First-principles data

TaNb2AsO10 (No. 81) was studied in DFT-PBEsol, where its average electron effective mass equals 0.60 m0. Within DFT-r2SCAN, Ga3P2As (Imm2) is found to have a theoretical density of 4.556 g/cm^3, an average nearest-neighbor distance of 2.372 Å, a unit-cell edge length a of 3.903 Å, a lattice constant b of 11.71 Å, a length of lattice vector c of 5.519 Å and an avg. NN distance at the Ga site (4 neighbors) of 2.391 Å. Within optB88-vdW, MoReSe4 (No. 187) is found to have a density of states within about 0.2 eV of the Fermi energy of 0.557 states/eV per atom. In experiments on BiTaO4 (phase not stated), the density is 9.149 g/cm³ (from XRD lattice parameters). BiTaO4 (bismuth orthotantalate) (No. 88) was studied in DFT-PBE, where its theoretical density equals 9.094 g/cm^3, its average nearest-neighbor distance equals 1.986 Å, its unit-cell edge length a equals 5.375 Å, its length of lattice vector c equals 11.47 Å and its avg. NN distance at the Ta site (4 neighbors) equals 1.891 Å. Within DFT (LDA), Cd2Cl3Br (No. 156) is found to have an atomic volume of 23.7 Å³ per atom. Within DFT-PBEsol, MoRu (No. 187) (remark: without LO-TO splitting) is found to have a top zone-centre optical mode of 164 cm-1. Measurements on GaN (P63mc) find a C33 of 387 GPa (wurtzite, 300 K), a C44 of 105 GPa (298 K), a Poisson's ratio of 0.23 (wurtzite), a nanoindentation hardness of 15.5 GPa (wurtzite, 300 K), a longitudinal speed of sound of 7.8 km/s (from the single-crystal elastic constants) and a transverse speed of sound of 4.44 km/s (from the single-crystal elastic constants). GaN (gallium mononitride) was studied in DFT (LDA), where its elastic constant C33 equals 402.4 GPa, its elastic constant C44 equals 94.62 GPa, its polycrystalline Poisson's ratio ν (Hill average) equals 0.264, its HV (empirical estimate) equals 16.82 GPa, its polycrystalline longitudinal sound velocity equals 7.487 km s⁻¹ and its isotropic aggregate VS equals 4.240 km s⁻¹. Within WC, LuVMo2 (No. 10) is found to have a density of states within about 0.2 eV of the Fermi energy of 1.014 states/eV per atom and an average electron speed at the Fermi level of 3.652 10⁵ m/s. Within DFT-PBE, GeBiSbTe4 (No. 119) is found to have an E_f of -0.03 eV/atom. Within DFT-PBE, Nb3Sn (niobium-three-tin) (No. 221) is found to have a density of states within about 0.2 eV of the Fermi energy of 1.035 states/eV per atom. When H2NiO2 (P-3m1) is measured, the highest zone-centre phonon is 3634 cm⁻¹ (powder, FTIR spectroscopy). theophrastite (H2NiO2) was studied in vdW-DF-C09 (remark: without LO-TO splitting), where its top zone-centre optical mode equals 3457 cm-1. Within DFT-PBEsol, an atomically thin sheet of BiSbSe3 (remark: doubtful) is found to have an electron affinity (EA) of 5.19 eV. HfZr2Nb2O10 (R-3m) (+1% biaxial strain in the (0001) plane) was studied in SevenNet-0 (machine-learned potential), where its atomic volume equals 11.0 Å³ per atom. Within DFT-PBEsol, CaCu2ZrS4 (Pc) is found to have an atomic volume of 17.1 Å³ per atom. NbRu (No. 123) was studied in DFT-PBE, where its density of states within about 0.2 eV of the Fermi energy equals 1.199 states/eV per atom and its average electron speed at the Fermi level equals 4.501 10⁵ m/s. RhPt (No. 123) (ε_biax = +1.6% in the (110) plane) was studied in PBEsol+SOC, where its calculated band gap equals 0.00 eV. Within DFT-PBEsol, LaAl6 (No. 221) is found to have an atomic volume of 31.2 Å³ per atom. Within DFT (LDA), an atomically thin sheet of GeSb2Te4 (GST-124) (remark: doubtful) is found to have an average electron effective mass of 0.09 m0. Within DFT-PBEsol, YSc4N5 (No. 12) (ε_biax = -2% in the (001) plane) is found to have a calculated band gap of 0.00 eV. Within RPBE, Fe2CoNiB2 (No. 42) is found to have a net magnetic moment μ of 0.72 Bohr magnetons per atom. Within DFT-PBEsol, TaNbO5 (No. 31) is found to have an E_f of -2.83 eV/atom. Within DFT-PBE, Sc2YAl2N5 (No. 166) is found to have an average electron effective mass of 0.31 m0. Within PBEsol+D3, Cu6AlPb (No. 25) is found to have a density of states within about 0.2 eV of the Fermi energy of 0.297 states/eV per atom. Within DFT-r2SCAN, YAlO3 (R-3c) (at 4 GPa) is found to have a calculated min. direct gap of 5.747 eV. LiCuClBr (No. 160) was studied in DFT-PBE (remark: without LO-TO splitting), where its top zone-centre optical mode equals 300 cm-1. Within DFT-r2SCAN, SiC (Pmm2) (-1.2% biaxial strain in the (010) plane) is found to have a d_max from C to its first coordination shell of 1.882 Å and an ε⊥ (normal to the (010) plane) of 0.575 %. Within DFT-PBEsol, ZrGeO4 (zirconium orthogermanate) (No. 65) is found to have an average electron effective mass of 0.35 m0. Experiment gives Eu2Pt2In (C2/c) a = 10.172 Å (X-ray diffraction, on the paper's own axes). Eu2Pt2In (C2/c) was studied in PBE+U, where its unit-cell edge length a equals 10.31 Å, its lattice constant b equals 5.960 Å, its length of lattice vector c equals 8.391 Å and its conventional-cell β equals 103.9 degrees. CoSb6Te2 (P-62m) was studied in AM05 (remark: doubtful: it includes the strain energy of another functional's geometry), where its E_f equals 0.19 eV/atom. Experiment gives unstrained AgBiSe2 (R-3m) a = 4.165, c = 19.793 Å (diffraction). Experiment gives unstrained AgBiSe2 (room-temperature phase, hexagonal, P-3m1) a density of 7.94 g/cm³ (298 K, X-ray). β-silver bismuth diselenide (-1.5% [0001] uniaxial strain) was studied in DFT-PBE, where its unit-cell edge length a equals 4.219 Å, its length of lattice vector c equals 19.57 Å, its theoretical density equals 7.843 g/cm^3, its average nearest-neighbor distance equals 2.906 Å, its smallest first-neighbour distance of silver equals 2.881 Å and its d_max from Ag to its first coordination shell equals 2.881 Å. Li2N2S3O3 (No. 5) (-1% [100] uniaxial strain) was studied in PET-OMat-S (machine-learned potential), where its atomic volume equals 14.7 Å³ per atom. Within DFT-PBE, CdMnAsCl (No. 160) (ε_biax = +1% in the (10-10) plane) (remark: not the ground state) is found to have an ε⊥ (normal to the (10-10) plane) of -1.184 %.